Calculated properties

Formula	Symmetry	System	Functional	Calculated band gap [eV]	experiment
TiIr4Al	F-43m	on the lattice of TiCo4Al	DFT (LDA)	0.00	-
Ge$_3$N$_8$Sn$_3$	R3, No. 146	-	DFT-PBE	0.71	-
Ge$_3$O$_8$Si	C2, No. 5	-	PBE0@PBE	6.46	-
MoRu$_3$	P6$_3$/mmc, No. 194	+1.5% (0001) biaxial strain	DFT-PBE	0.00	-
LaYH6O6	P-6	+2.4% biaxial strain in the (0001) plane, other dimensions held	DFT-PBEsol	3.61	-
O$_5$V$_2$	C2/m, No. 12	-	PBE0	3.05	O5V2 (Pmmn): band gap 2.34 eV
MoS$_4$W	P-6m2, No. 187	-	DFT (LDA)	0.84	MoS4W (alloy, P63/mmc): band gap 1.4 eV (photoluminescence at ambient conditions)
BaO$_6$SrTi$_2$	Cm, No. 8	-	HSEsol	3.71	Ba0.5Sr0.5TiO3 (alloy, Pm-3m): optical gap 3.05 eV (film, spin-coated at 5500 rpm on Si(100), annealed 850 C, reflectance Tauc plot)